First-principles data

ordered Hf₀.₅Zr₀.₅O₂(010) slab (space group #7), 10.1 Å film by DFT-LDA → ionization potential 7.2 eV
hafnium tantalum carbide (HfTaC₂) (space group #123), nitrogen incorporated on the carbon sublattice (N_C) (next to 2 Hf and 4 Ta), 25% N by BLYP → density of states within about 0.4 eV of the Fermi level 0.308 states/eV per atom
vanadium niobium sulfide (VNbS₄) (space group #187), tungsten incorporated on the niobium sublattice (W_Nb), 1 in 4 by r²SCAN (remark: doubtful: it includes the strain energy of another functional's geometry) → substitution energy 0.7 eV
Mo4GaS8 (space group F-43m) by GGA-PBEsol → net magnetic moment 0.0 μB per atom
lanthanum iodide (LaI) (space group #194), (11-20) surface, 6.0 Å film by GGA-PBE → work function 2.5 eV
aluminum sulfide (Al₂S₃) (space group #167), (0001) surface, 5.4 Å film by MACE-MPA-0 (machine-learned potential) → surface energy 0.5 J/m²
In₃NAs₂(11-20) slab (space group #156), 8.1 Å film by r2SCAN+D3(BJ) → ionization potential 5.2 eV
Zn₂NCl (space group #160), nanosheet, 2 layers by HSE → theoretical band gap 0.8 eV [experiment: bulk Zn2NCl (Pna21): band gap 3.21 eV]
nickel selenide (NiSe) (space group #129), nanosheet, 1 layer by PBE+D3(BJ) (remark: doubtful) → mean distance to the nearest neighbour 2.332 Å, height between the outermost atoms 2.697 Å, lattice constant a 3.806 Å
Si₂CGe (space group #115) by r²SCAN → density of states within about 0.4 eV of the Fermi level 0.150 states/eV per atom
BPC₂(110) slab (space group #17), 14.3 Å film by HSE06@PBE → ionization potential 5.3 eV
BiSbSTe2, neutral Sb-on-Te antisite (next to 1 Bi and 2 Sb) in a sheet, 20-atom cell by GGA-PBEsol → height between the outermost atoms 6.930 Å, mean outward shift of the defect site's first shell of neighbours -0.077 Å, largest shift of a host atom 0.175 Å
W₃Ge₂Si₄(110) slab (space group #12), 7.6 Å film by GGA-PBEsol (remark: doubtful: it includes the strain energy of another functional's geometry) → surface energy 2.4 J/m²
ordered Cd₀.₅Zn₀.₅O (space group #156), neutral cadmium vacancy (V_Cd), 36-atom cell by PBE+D3 → net spin moment of the cell 1.996 μB, largest spin moment on one atom 0.339 μB
ordered InP₀.₄As₀.₆ (space group #44) by LAK → mean electron effective mass 0.07 electron masses
tetragonal WO3 (space group P4/ncc), (100) surface, 10.5 Å film by r2SCAN+rVV10 → surface energy 1.1 J/m²
iron cobalt silicide (FeCoSi₂) (space group #4) by r²SCAN → net magnetic moment 0.3 μB per atom
scandium aluminum oxide (ScAl₃O₆) (space group #146), zinc incorporated on the scandium sublattice (Zn_Sc), 1 in 4 by GGA-PBEsol → net spin moment of the cell 1 μB, largest spin moment on one atom 0.098 μB
tetragonal PbTiO₃, indium incorporated on the lead sublattice (In_Pb), 25% In by AM05 → theoretical widest gap near the Fermi level 0.778 eV, theoretical gap between filled and empty levels 0.000 eV
PtPdTe4 (space group P21/c), (001) surface, 6.6 Å film by GGA-PBEsol → ionization potential 4.8 eV
ordered In₀.₅Ga₀.₅S (space group #160), nanosheet, 3 layers by revPBE+D3(BJ) → hole mass (harmonic mean over directions) 3.190 m_e
ordered Zr₀.₂₅Ti₀.₇₅O₂ (space group #21), neutral interstitial hydrogen (Hᵢ), 36-atom cell, from the pure elements by SevenNet-l3i5 (machine-learned potential) → formation energy 0.0 eV
Ir2SbAsS2 (space group P21), Te substituting for Sb, 1 in 4 by GGA-PBE → theoretical widest gap near the Fermi level 1.071 eV, theoretical gap between filled and empty levels 0.000 eV
ordered Ge₀.₄Si₀.₆ (space group #8), boron incorporated on the silicon sublattice (B_Si) (next to 1 Ge and 3 Si), 1 in 18 by GGA-PBE → theoretical widest gap near the Fermi level 0.320 eV, theoretical gap between filled and empty levels 0.000 eV
ordered Ga₀.₅Al₁.₅O₃ (space group #146) by GGA-PBE → theoretical widest gap near the Fermi level 4.526 eV, theoretical gap between filled and empty levels 4.526 eV [experiment: Ga0.5Al1.5O3 (alloy, R-3c): band gap 7.88 eV (film, XPS energy-loss onset)]
lithium silver tantalum oxide (LiAgTa₂O₆) (space group #155) by GGA-PBE → bulk modulus 147 GPa
titanium molybdenum nitride (TiMoN₂) (space group #164), neutral interstitial boron (Bᵢ), 36-atom cell by GGA-PBEsol → largest shift of a host atom 0.111 Å
InS (space group P63/mmc), sheet, 2 layers by HSE06@PBE → electron affinity 4.4 eV
In4PSb2As (space group Pm) by GGA-PBE → volume 32 Å³ per atom
intermetallic MoIr₃(111) slab (space group #221), 6.7 Å film by LDA (VWN) (remark: doubtful: it includes the strain energy of another functional's geometry) → surface energy 2.8 J/m²
Ge3Si3N8 (space group P-6), neutral N vacancy (next to 3 Ge), 28-atom cell by optB88-vdW → theoretical widest gap near the Fermi level 1.599 eV, theoretical gap between filled and empty levels 0.000 eV
sodium zinc cadmium sulfide (Na₄ZnCdS₄) (space group #23), (001) surface, 5.4 Å film by GGA-PBEsol → surface energy 0.3 J/m²